Simulation summary

1. orthorhombic Ti2Mg3O7 (Cmc2_1, no. 36): DFT-HSE06 calculated band gap 4.6 eV
2. Y4AuTe3 (Pm-3m): DFT-HSE06 calculated band gap 0.0 eV
3. NaDyCl4 (P-1): DFT-HSE06 (remark: 4f levels left out) calculated band gap 5.9 eV
4. trigonal ScAgSeS (P3m1, no. 156): DD-r2SCANH with spin-orbit coupling calculated band gap 2.2 eV
5. MgAl2GeN4 (I-42m): DD-RSH-CAM with spin-orbit coupling calculated band gap 5.5 eV
6. La2N2S (C2/c): DFT-HSE06 calculated band gap 1.3 eV
7. tetragonal SnMg2SiAs4 (I-4, no. 82): DFT-HSE06 calculated band gap 1.8 eV
8. monoclinic yttrium pyrogermanate (Y2Ge2O7) (P2_1/c, no. 14): G0W0 with spin-orbit coupling calculated band gap 6.8 eV
9. monoclinic CdMg2Se3 (Cc, no. 9): DFT-HSE06 calculated band gap 2.8 eV
10. orthorhombic Cd4TeS3 (Pmn2_1, no. 31): DFT-HSE06 calculated band gap 1.9 eV
11. chalcopyrite zinc silicon arsenide: DD-RSH-CAM with spin-orbit coupling calculated band gap 1.7 eV; vs experiment: band gap 1.7 eV (chalcopyrite, 298 K)
12. monoclinic Al4Se3S2 (C2/m, no. 12): r2SCAN+rVV10 calculated band gap 0.0 eV
13. tetragonal CdAg2SiS4 (I-4, no. 82): DFT-HSE06 calculated band gap 2.4 eV; vs experiment: CdAg2SiS4 (Pmn21): band gap 2.56 eV (powder, diffuse reflectance)
14. luzonite Cu3AsS4: r2SCANh calculated band gap 0.8 eV; vs experiment: band gap 1.2 eV
15. orthorhombic Hg2Mg3Se5 (Imm2, no. 44): DFT-HSE06 calculated band gap 1.8 eV
16. BaSrCaWO6 (Cm): DFT-HSE06 calculated band gap 4.5 eV
17. In4GeBi2Te (I-42m): DFT-r2SCAN calculated band gap 0.0 eV
18. defect chalcopyrite In2HgTe4 (I-4, no. 82): DFT-HSE06 calculated band gap 1.3 eV; vs experiment: band gap 0.86 eV (defect chalcopyrite, 298 K, structure assignment uncertain)
19. rhombohedral Sn3Te4 (R-3m, no. 166): DFT-HSE06 calculated band gap 0.0 eV
20. orthorhombic In3RbO5 (Pnma, no. 62): r2SCANh calculated band gap 2.9 eV
21. rhombohedral scandium carbodiimide (Sc2(CN2)3) (R-3c, no. 167): DFT-HSE06 calculated band gap 4.7 eV
22. tetragonal SnMg2SiP4 (I-4, no. 82): DD-RSH-CAM with spin-orbit coupling calculated band gap 2.5 eV
23. Ba2PbCeO6 (P21/c): DFT-HSE06 calculated band gap 3.7 eV
24. GaAl3N4 (Pm): G0W0 with spin-orbit coupling calculated band gap 5.6 eV; vs experiment: Al0.75Ga0.25N (alloy, wurtzite, P63mc): band gap 5.25 eV (film, 300 K, deep-UV photoluminescence)